CsHgBr3 (C2/c) by r2SCAN+rVV10 -> volume 36 A^3/atom; vs measured: CsHgBr3 (P32): volume 37.04 Å³/atom (296 K, diffraction)
BaAl2Ge2O8 (C2/c) by r2SCAN -> calculated direct-gap volume deformation potential a_V -3.72 eV, modulus of hydrostatic compression 78.7 GPa
U2Np3TaN6 (C2/m) by r2SCAN -> shortest Ta–N distance 2.22 Å, shortest U–N distance 2.36 Å, shortest Np–N distance 2.46 Å
Ni5SiSb (P4/mmm) by r2SCAN (remark: metallic, and in good metals electrons carry most of the heat) -> B/G 2.54, P-wave velocity V_P 5.81 km/s, shear sound velocity 2.95 km/s, Debye sound velocity v_D 3.31 km/s, characteristic Debye temperature Θ 426 K, lower limit of lattice thermal conductivity 1.2 W/m·K
Ta3Mo (Pmma) by r2SCAN -> abs. cross section per particle volume (small sphere in water, 400–700 nm) 14 μm²/μm³, abs. cross section per particle volume (small sphere in water, 700–1350 nm) 4.6 μm²/μm³
SrNi3Ge2 (P63/mmc) by r2SCAN -> CIE L* 75, CIE 1976 a* coordinate 3, b* (CIELAB color) 9, CIELAB chroma 10
Cu4Zn8In (I4/mmm) by r2SCAN -> average Bader volume of Cu 13.1 Å³, average Bader volume of Zn 13.9 Å³, average Bader volume of In 20.5 Å³
HfNbP (Pnma) by r2SCAN -> shear modulus G 108 GPa, Young's modulus 271 GPa, Poisson's ratio 0.26, density 10 g/cm^3, modulus of hydrostatic compression 186 GPa, A^U 0.33
Hf2ZnN (R-3m) by r2SCAN (remark: metallic, and in good metals electrons carry most of the heat) -> carrier thermal conductivity at room temperature according to the Wiedemann–Franz law 29 W/m·K, B/G 1.63, P-wave velocity V_P 4.88 km/s, shear sound velocity 2.84 km/s, Debye sound velocity v_D 3.15 km/s, characteristic Debye temperature Θ 377 K, lower limit of lattice thermal conductivity 0.95 W/m·K
InSnSb (P3m1) by r2SCAN+rVV10 -> shear modulus G 24.5 GPa, Young's modulus 61.6 GPa, Poisson's ratio 0.26, density 6.83 g/cm^3, modulus of hydrostatic compression 42.5 GPa, A^U 1.6
NiRuF5 (C2/c) by r2SCAN+U -> spacing between the uppermost valence band and the next one of like spin 0.27 eV
InCr5Se8 (C2/m) by r2SCAN -> conduction-band density-of-states effective mass 1.4 m_e, conduction-band effective DOS at room temperature 4.3e+19 cm^-3, separation between the lowest conduction band and the next one of the same spin 0.05 eV, opposite-spin CB edge relative to the overall CB minimum 0.56 eV, hole effective mass m_p* 1.4 m_e, hole density-of-states effective mass 1.6 m_e